First-principles data

formula  space group  case  method  result  lab value
MgNpRuO6  P-31c  -  r2SCAN meta-GGA  E_f -2.4 eV per atom  -
MoPt3P5  Pnma  -  r2SCAN+rVV10  E_f -0.4 eV per atom  -
TeSeO4  Ima2  -  HSE06 hybrid DFT  theoretical minimum vertical gap between the valence and conduction bands 4.31 eV; theoretical energy gap including spin-orbit interaction 4.04 eV  -
SrCaMoTe4  P2/m  -  r2SCAN meta-GGA  mean atomic volume 32 Å³/atom  -
Li6Ni2CuN3  P-3m1  -  r2SCAN meta-GGA  volumetric mass density 3.44 g/cm3; formation energy with respect to competing phases 13 meV atom⁻¹; cohesive energy per atom 3.47 eV per atom; N(E_F) 0.06 per eV per atom  -
ZrTaN3 (001) surface  Pnma  -  r2SCAN meta-GGA  γ_surf 1.9 J/m2  -
ordered CuGa0.5Al0.5S2  I-42m  -  Slack's formula on r2SCAN's elastic constants  κ_L (Slack, 300 K) 5.2 W/(m K)  -
Fe4N3  P-43m  -  r2SCAN meta-GGA  net magnetic moment μ 0.0 Bohr magnetons per atom  -
Nb4Co2N  Fd-3m  -  r2SCAN meta-GGA  mean atomic volume 14 Å³/atom  -
CoAs  P4/nmm  -  r2SCAN+rVV10  mean atomic volume 18 Å³/atom  CoAs (Cmcm): volume 13.43 Å³/atom (diffraction)
TlBiTeSe  R-3m  -  r2SCAN+rVV10  net magnetic moment μ 0.0 Bohr magnetons per atom  -
La3Mg4Sb5O21  P1  (111) surface  r2SCAN+U  γ_surf 1.4 J/m2  -
Hg2AuInTe4 (110) surface  I-42m  -  r2SCAN+rVV10  γ_surf 0.3 J/m2  -
AuScO  P4/nmm  -  r2SCAN meta-GGA  volumetric mass density 9.18 g/cm3; formation energy with respect to competing phases 99 meV atom⁻¹; cohesive energy per atom 5.78 eV per atom; N(E_F) 0.12 per eV per atom  -
zinc-blende GaN  F-43m  -  r2SCAN meta-GGA  mean atomic volume 11 Å³/atom  GaN (P63mc): volume 11.52 Å³/atom (diffraction)
Mn3Cu  Pm-3m  -  r2SCAN meta-GGA  bulk modulus K 89 GPa  -
BeCO3  R-3c  -  r2SCAN meta-GGA  volumetric mass density 3.21 g/cm3; formation energy with respect to competing phases 271 meV atom⁻¹; cohesive energy per atom 5.75 eV per atom  -
La2MoO6  R-3  -  r2SCAN meta-GGA  mean atomic volume 14 Å³/atom  La2MoO6 (I-42m): volume 14.85 Å³/atom (diffraction)
LaYHfSe5  P212121  -  r2SCAN+rVV10  mean atomic volume 24 Å³/atom  -
YCoGe  P4/nmm  -  r2SCAN meta-GGA  maximum local magnetic moment 1.40 μB; volume magnetization μ_0M 0.00 T; magnitude of the spin polarization at the Fermi level 0.00 %; E(lowest non-FM order) − E(FM) -39 meV per magnetic atom  -
NiCoMnMo4B7N7SeS7Cl6  P-3  -  r2SCAN+rVV10  theoretical VBM–CBM gap 0.2 eV  -
Cu2Ta2Se5  R-3m  -  r2SCAN+rVV10  volumetric mass density 8.42 g/cm3; formation energy with respect to competing phases 200 meV atom⁻¹; cohesive energy per atom 4.79 eV per atom; N(E_F) 0.55 per eV per atom  -
Cu8Si  F-43m  -  r2SCAN meta-GGA  rigidity modulus 59 GPa; Young's modulus (Y) 157 GPa  -
CaCd3Zn4Al4As4S8  R3m  -  r2SCAN meta-GGA  net magnetic moment μ 0.0 Bohr magnetons per atom  -